PET-OMat-S (machine-learned potential) predicts that ZnAgCaSi2 in I-4m2 (+3% biaxial (001) strain at constant perpendicular cell length) has a total energy per atom referenced to zero strain of 14.79 meV per atom and an average in-plane normal stress (+ tensile, − compressive) of 3.987 GPa.

PET-MAD-S 1.6 (machine-learned potential) gives V2SrO6 in C2/m (under 2 GPa pressure) an atomic volume of 12.7 Å³/atom. In the lab, V2SrO6 (Pnma) at ambient pressure shows a volume of 12.49 Å³/atom (diffraction).

HSEsol gives Pd3Pt4Si in I4/mmm (+3.38% shear, axes [110] and [001]) a D(E) averaged from about 0.2 eV below to about 0.2 eV above EF of 0.699 states/eV per atom, a total energy per atom referenced to zero strain of 4.054 meV per atom and a shear stress τ of 2.694 GPa.

r2SCAN+SOC gives Ta2ZrNbSi2 in I4mm an E_form of -0.64 eV atom⁻¹.

r2SCAN+rVV10 predicts that NiSc2La in P4/mmm has a D(E) averaged from about 0.2 eV below to about 0.2 eV above EF of 1.041 states/eV per atom and a mean magnitude of the group velocity on the Fermi surface of 3.405 10⁵ m/s.

r2SCAN predicts that SbRh3 in Pm-3m ((001) in-plane biaxial strain of +2.4%) (remark: without LO-TO splitting) has a top zone-centre optical mode of 225 1/cm.

PBEsol gives CuNb3 in Cmmm a compression modulus of 176 GPa.

HSE06 gives NbGaBa2O6 in Fm-3m a calculated lowest direct bandgap of 4.938 eV.

r2SCAN+SOC gives In2CdCu2Se5 in Cm an atomic volume of 25.4 Å³/atom.

r2SCAN gives AlGaPSb in Pmm2 ((010) in-plane biaxial strain of +1%) an atomic volume of 24.9 Å³/atom.

rev-vdW-DF2 predicts that Ga2In4As3Sb3 in P3m1 has an E_form of -0.10 eV atom⁻¹.

r2SCAN gives ScRh2CuB in P4/mmm an atomic volume of 13.4 Å³/atom.

GFN1-xTB (tight binding) gives AlB3N4 in P-43m (under 16 GPa pressure) an atomic volume of 6.9 Å³/atom.

PBEsol predicts that SrCaAgSb in F-43m has a frequency of the lowest Γ-point optical mode (negative values denote imaginary frequencies) of 64.67 1/cm.

SOGGA gives TaIrAl in I4mm a D(E) averaged from about 0.2 eV below to about 0.2 eV above EF of 0.602 states/eV per atom, a mean magnitude of the group velocity on the Fermi surface of 4.137 10⁵ m/s, a free-carrier plasma energy averaged over all directions of 4.581 eV, an in-plane Drude plasma frequency of 4.219 eV, an unscreened plasma frequency along c of 5.230 eV and a bulk resistivity × MFP, directional mean of 11.18 10⁻¹⁶ Ω m².

HSE06 predicts that BaIn2O4 in Fd-3m (at 6 GPa) has a calculated lowest direct bandgap of 3.500 eV. When BaIn2O4 (monoclinic, P21/c) at ambient pressure is measured, the band gap is 2.8 eV (powder, diffuse reflectance).

LDA gives SrLaCo in Cmcm a D(E) averaged from about 0.2 eV below to about 0.2 eV above EF of 0.869 states/eV per atom.

LDA predicts that AgZn2InO4 in I-42m has a frequency of the lowest Γ-point optical mode (negative values denote imaginary frequencies) of 30.92 1/cm.

HSE06+D3(BJ) gives 1T-VSe2 in P-3m1 ((0001) in-plane biaxial strain of +0.8%) a frequency of the lowest Γ-point optical mode (negative values denote imaginary frequencies) of 153.4 1/cm.

PBEsol gives InZnAsSe in R3m an atomic volume of 25.4 Å³/atom.

PBEsol predicts that CrBaF6 in R-3m ((0001) in-plane biaxial strain of +0.5%) has a D(E) averaged from about 0.2 eV below to about 0.2 eV above EF of 0.915 states/eV per atom, a spin polarisation of the electronic states near the Fermi level of 100 %, a maximum local spin moment of 1.695 Bohr magnetons, a total energy per atom referenced to zero strain of 0.275 meV per atom and an average in-plane normal stress (+ tensile, − compressive) of 0.559 GPa.

r2SCAN+D3(BJ) gives AlScO2Cl2 in Pmm2 an E_form of -2.93 eV atom⁻¹.

r2SCAN+D3(BJ) predicts that CdCuAgSiSe4 in I-4 (uniaxial [110] strain of +2.4%) has an atomic volume of 23.7 Å³/atom.

r2SCAN gives Zn6CuMn in P4/mmm an a of 3.961 angstrom, a lattice parameter c of 6.892 angstrom, a volumetric mass density of 7.845 g cm⁻³ and an average nearest-neighbor distance of 2.609 angstrom.

LDA gives Sn2ZnMgAs4 in I-4 ((100) in-plane biaxial strain of +2%) an atomic volume of 26.5 Å³/atom.

r2SCAN+D3(BJ) gives Al2InSe3 in C2/m a directionally averaged hole effective mass (harmonic mean) of 0.941 m_e.

r2SCAN+SOC gives Pt5Ta in Cmmm (under 8 GPa pressure) an atomic volume of 15.1 Å³/atom.

r2SCAN+D4 gives AgAl2Te3I in Cm a calculated VBM–CBM gap of 1.65 eV.

MACE-MPA-0 (machine-learned potential) gives MnCu2SbS4 in I-42m an elastic tensor component C44 of 1.28 GPa, a νH of 0.469, a longitudinal wave speed cL in a polycrystal of 3.834 km/s, a vt (polycrystal) of 0.921 km/s and an elastic Debye temperature θD of 113.5 K.

PET-OMat-S (machine-learned potential) gives GaRu2Sc3 in P4/mmm a compression modulus of 111 GPa.

vdW-DF2 predicts that Cu2Si in Immm (remark: doubtful: it relaxed to a cell whose proportions differ from the given one's by over 8%) has an atomic volume of 14.0 Å³/atom.

PBEsol predicts that Sr4Te3 in R-3m (+2% uniaxial strain along [11-20]) (remark: without LO-TO splitting) has a top zone-centre optical mode of 147 1/cm.